Simulation summary

We ran r2SCAN+rVV10 on WHf3S8 (P-6m2) and found that its lattice constant a is 3.432 Å, its lattice constant c is 24.85 Å, its density is 6.395 g/cm³ and its mean distance to the nearest neighbour is 2.518 Å.

We ran DFT (r2SCAN) on ScCuOS (R-3m, #166) and found that its lattice constant a is 3.627 Å, its lattice constant c is 28.66 Å, its density is 4.778 g/cm³ and its mean distance to the nearest neighbour is 2.201 Å.

We ran DFT (r2SCAN) on Fe₅Ga (Cmmm, #65) (under biaxial strain of +1.6% in the (001) plane) and found that its lattice constant a is 4.045 Å, its lattice constant b is 12.09 Å, its lattice constant c is 2.989 Å, its density is 7.928 g/cm³, its mean distance to the nearest neighbour is 2.490 Å and its shortest distance from Ga to its first shell of neighbours is 2.515 Å.

We ran DFT-PBEsol on SmAg2In (I4/mmm) and found that its lattice constant a is 4.979 Å, its lattice constant c is 6.967 Å, its density is 9.249 g/cm³ and its mean distance to the nearest neighbour is 3.038 Å.

When ordered Mg₀.₅Zn₀.₅O (P-3m1, #164) (under an applied pressure of 20 GPa) is calculated with DFT (r2SCAN), the lattice constant a is 2.905 Å, the lattice constant c is 14.26 Å, the density is 5.814 g/cm³, the mean distance to the nearest neighbour is 2.049 Å, the shortest distance from O to its first shell of neighbours is 2.028 Å and the longest distance from O to its first shell of neighbours is 2.080 Å.

Experiment gives YAg (Pm-3m) a = 3.61 Å (diffraction). When B2 YAg is calculated with DFT-PBEsol, the lattice constant a is 3.581 Å, the density is 7.115 g/cm³, the mean distance to the nearest neighbour is 3.101 Å and the mean distance from Y to its 8 nearest neighbours is 3.101 Å.

When K2CdGeSe4 (I-42m) is calculated with DFT (r2SCAN), the lattice constant a is 8.056 Å, the lattice constant c is 6.848 Å, the density is 4.327 g/cm³ and the mean distance to the nearest neighbour is 2.667 Å.

When RuPtO4 (Cmmm) is calculated with DFT (r2SCAN), the lattice constant a is 6.383 Å, the lattice constant b is 6.392 Å, the lattice constant c is 3.134 Å, the density is 9.356 g/cm³, the mean distance to the nearest neighbour is 1.962 Å and the shortest distance from Ru to its first shell of neighbours is 1.942 Å.

When MgRuGa (Pmmm, #47) (under biaxial strain of +1.6% in the (100) plane) is calculated with DFT (r2SCAN), the lattice constant a is 2.909 Å, the lattice constant b is 4.088 Å, the lattice constant c is 4.636 Å, the density is 5.876 g/cm³, the mean distance to the nearest neighbour is 2.585 Å and the shortest distance from Ru to its first shell of neighbours is 2.509 Å.

When unstrained CrSi2 (C40, P6222) is measured, the density is 4910 kg/m³. When unstrained CrSi2 (P6222) is measured, a = 4.431, c = 6.364 Å (single crystal, XRD). When hexagonal chromium disilicide (under biaxial strain of -1.5% in the (0001) plane) is calculated with DFT (r2SCAN), the lattice constant a is 4.300 Å, the lattice constant c is 6.362 Å, the density is 5.290 g/cm³, the mean distance to the nearest neighbour is 2.456 Å, the shortest distance from Cr to its first shell of neighbours is 2.458 Å and the longest distance from Cr to its first shell of neighbours is 2.487 Å.

We ran DFT (r2SCAN) on La2Ag2O5 (C2/m) (-3% biaxial strain in the (100) plane) and found that its lattice constant a is 13.29 Å, its lattice constant b is 4.124 Å, its lattice constant c is 5.071 Å, its density is 7.193 g/cm³, its mean distance to the nearest neighbour is 2.152 Å and its shortest distance from La to its first shell of neighbours is 2.397 Å.

When ordered Ge₀.₄Sn₀.₆ (R3m, #160) (under biaxial strain of +3% in the (0001) plane) is calculated with DFT (r2SCAN), the lattice constant a is 4.536 Å, the lattice constant c is 53.13 Å, the density is 5.277 g/cm³, the mean distance to the nearest neighbour is 2.677 Å, the shortest distance from Sn to its first shell of neighbours is 2.655 Å and the longest distance from Sn to its first shell of neighbours is 2.859 Å.

In experiments on unstrained WGe2 (I4/mmm), a = 3.32, c = 8.192 Å (powder, diffraction). In experiments on unstrained WGe2 (MoSi2 type, I4/mmm), the density is 12.1 g/cm³ (X-ray density, Ge-rich limit of homogeneity range, X-ray powder diffraction). When tungsten digermanide (I4/mmm, #139) (+1% [110] uniaxial strain) is calculated with DFT (r2SCAN), the lattice constant a is 3.338 Å, the lattice constant c is 8.164 Å, the density is 12.01 g/cm³, the mean distance to the nearest neighbour is 2.665 Å, the shortest distance from W to its first shell of neighbours is 2.696 Å and the longest distance from W to its first shell of neighbours is 2.757 Å.

When Ga₂NAs (P3m1, #156) (under biaxial strain of +1% in the (0001) plane) is calculated with DFT (r2SCAN), the lattice constant a is 3.620 Å, the lattice constant c is 5.973 Å, the density is 5.595 g/cm³, the mean distance to the nearest neighbour is 2.099 Å, the shortest distance from As to its first shell of neighbours is 2.342 Å and the longest distance from As to its first shell of neighbours is 2.450 Å.

As measured, unstrained MoGe2 (β, I4/mmm) has a = 3.313, c = 8.195 Å (X-ray diffraction). As measured, unstrained MoGe2 (β, MoSi2 type, I4/mmm) has a density of 8.91 g/cm³ (calculated from X-ray cell). When beta-molybdenum digermanide (-0.8% [001] uniaxial strain) is calculated with DFT (r2SCAN), the lattice constant a is 3.324 Å, the lattice constant c is 8.125 Å, the density is 8.921 g/cm³, the mean distance to the nearest neighbour is 2.652 Å, the shortest distance from Ge to its first shell of neighbours is 2.631 Å and the longest distance from Ge to its first shell of neighbours is 2.752 Å.

We ran DFT-PBEsol on Y2InP (C2/m) and found that its lattice constant a is 6.677 Å, its lattice constant b is 3.855 Å, its lattice constant c is 8.165 Å, its density is 5.316 g/cm³, its mean distance to the nearest neighbour is 2.858 Å and its mean distance from In to its 6 nearest neighbours is 3.227 Å.

When MnSc2S2Se2 (P1) is calculated with hybrid DFT (HSE06), the lattice constant a is 5.744 Å, the lattice constant b is 5.802 Å, the lattice constant c is 7.100 Å, the density is 3.129 g/cm³, the mean distance to the nearest neighbour is 2.479 Å and the mean distance from Sc to its 4 nearest neighbours is 2.508 Å.

When Cd₄Zn₃S₅Te₂ (R3m, #160) (under an applied pressure of 4.5 GPa) is calculated with DFT (r2SCAN), the lattice constant a is 4.010 Å, the lattice constant c is 71.18 Å, the density is 5.335 g/cm³, the mean distance to the nearest neighbour is 2.433 Å, the shortest distance from Zn to its first shell of neighbours is 2.296 Å and the longest distance from Zn to its first shell of neighbours is 2.574 Å.

Experiment gives NiO (R-3m) a = 2.95, c = 7.212 Å (2 K, neutron powder diffraction) and a density of 6.853 g/cm³ (trigonal, 300 K, X-ray density). When nickel(II) oxide (R-3m, #166) is calculated with DFT-PBEsol, the lattice constant a is 2.923 Å, the lattice constant c is 7.087 Å, the density is 7.096 g/cm³, the mean distance to the nearest neighbour is 2.060 Å, the shortest distance from Ni to its first shell of neighbours is 2.060 Å and the longest distance from Ni to its first shell of neighbours is 2.060 Å.

We ran DFT-PBEsol on SnPbGe₃Si₃ (Pm, #6) (under biaxial strain of -0.8% in the (001) plane) and found that its lattice constant a is 7.112 Å, its lattice constant b is 4.102 Å, its lattice constant c is 7.190 Å, its density is 5.284 g/cm³, its mean distance to the nearest neighbour is 2.476 Å and its shortest distance from Ge to its first shell of neighbours is 2.417 Å.

We ran DFT (r2SCAN) on Mo₃Co₃Al₂ (R32, #155) (under an applied pressure of 12 GPa) and found that its lattice constant a is 6.843 Å, its lattice constant c is 7.451 Å, its density is 8.550 g/cm³, its mean distance to the nearest neighbour is 2.384 Å, its shortest distance from Al to its first shell of neighbours is 2.507 Å and its longest distance from Al to its first shell of neighbours is 2.981 Å.

When ordered InAs₀.₈Sb₀.₂ (I-4, #82) is calculated with DFT (r2SCAN), the lattice constant a is 9.795 Å, the lattice constant c is 6.199 Å, the density is 5.559 g/cm³, the mean distance to the nearest neighbour is 2.664 Å, the shortest distance from Sb to its first shell of neighbours is 2.809 Å and the longest distance from Sb to its first shell of neighbours is 2.809 Å.

We ran DFT (r2SCAN) on SrIrFeGe₂ (F222, #22) and found that its lattice constant a is 5.874 Å, its lattice constant b is 5.872 Å, its lattice constant c is 10.93 Å, its density is 8.469 g/cm³, its mean distance to the nearest neighbour is 2.623 Å and its mean distance from Sr to its 16 nearest neighbours is 3.345 Å.

When Co2C (Pnnm) is measured, a = 4.447, b = 4.371, c = 2.897 Å (X-ray powder diffraction, on the paper's own axes) and the density is 7.76 g/cm³. We ran DFT (r2SCAN) on dicobalt carbide (Pnnm, #58) and found that its lattice constant a is 4.320 Å, its lattice constant b is 4.321 Å, its lattice constant c is 2.852 Å, its density is 8.102 g/cm³ and its mean distance to the nearest neighbour is 1.882 Å.

When ordered PbSe₀.₅Te₀.₅ (Pmm2, #25) is calculated with DFT (r2SCAN), the lattice constant a is 4.493 Å, the lattice constant b is 6.357 Å, the lattice constant c is 4.591 Å, the density is 7.863 g/cm³, the mean distance to the nearest neighbour is 3.065 Å and the mean distance from Pb to its 6 nearest neighbours is 3.207 Å.

Experiment gives unstrained TiO2 (rutile, P42/mnm) a density of 4.23 g/cm³. We ran DFT-PBEsol on titania (Pna2₁, #33) (+2% [010] uniaxial strain) and found that its lattice constant a is 5.841 Å, its lattice constant b is 8.500 Å, its lattice constant c is 5.841 Å, its density is 1.829 g/cm³, its mean distance to the nearest neighbour is 1.806 Å and its shortest distance from O to its first shell of neighbours is 1.806 Å.

We ran DFT (r2SCAN) on Ga₂Al₅P₄Sb₃ (R3m, #160) (under biaxial strain of +3% in the (11-20) plane) and found that its lattice constant a is 4.151 Å, its lattice constant c is 72.28 Å, its density is 3.609 g/cm³, its mean distance to the nearest neighbour is 2.476 Å, its shortest distance from Sb to its first shell of neighbours is 2.597 Å and its longest distance from Sb to its first shell of neighbours is 2.730 Å.

We ran hybrid DFT (HSE06) on CsMgCuSe₂ (Cmme, #67) and found that its lattice constant a is 6.537 Å, its lattice constant b is 14.78 Å, its lattice constant c is 6.125 Å, its density is 4.250 g/cm³, its mean distance to the nearest neighbour is 2.632 Å and its mean distance from Cu to its 2 nearest neighbours is 2.285 Å.

When Fe₃GaGe₂ (Cmmm, #65) is calculated with DFT (r2SCAN), the lattice constant a is 4.991 Å, the lattice constant b is 8.642 Å, the lattice constant c is 4.056 Å, the density is 7.262 g/cm³, the mean distance to the nearest neighbour is 2.489 Å and the mean distance from Ga to its 6 nearest neighbours is 2.495 Å.

When Y₃Au₂In (P4/mmm, #123) is calculated with DFT (r2SCAN), the lattice constant a is 3.614 Å, the lattice constant c is 11.15 Å, the density is 8.843 g/cm³, the mean distance to the nearest neighbour is 3.116 Å, the shortest distance from Au to its first shell of neighbours is 3.071 Å and the longest distance from Au to its first shell of neighbours is 3.145 Å.

We ran DFT (r2SCAN) on ordered Ba₀.₅Ca₀.₅AgAs₀.₅P₀.₅ (C2/m, #12) and found that its lattice constant a is 18.34 Å, its lattice constant b is 4.480 Å, its lattice constant c is 7.766 Å, its density is 5.732 g/cm³, its mean distance to the nearest neighbour is 2.792 Å and its β of the conventional cell is 115.0 °.

When GdSiO (C2/m, #12) (+2% [11-20] uniaxial strain) is calculated with DFT-PBEsol, the lattice constant a is 6.660 Å, the lattice constant b is 3.797 Å, the lattice constant c is 8.599 Å, the density is 6.366 g/cm³, the mean distance to the nearest neighbour is 2.308 Å and the shortest distance from Si to its first shell of neighbours is 2.396 Å.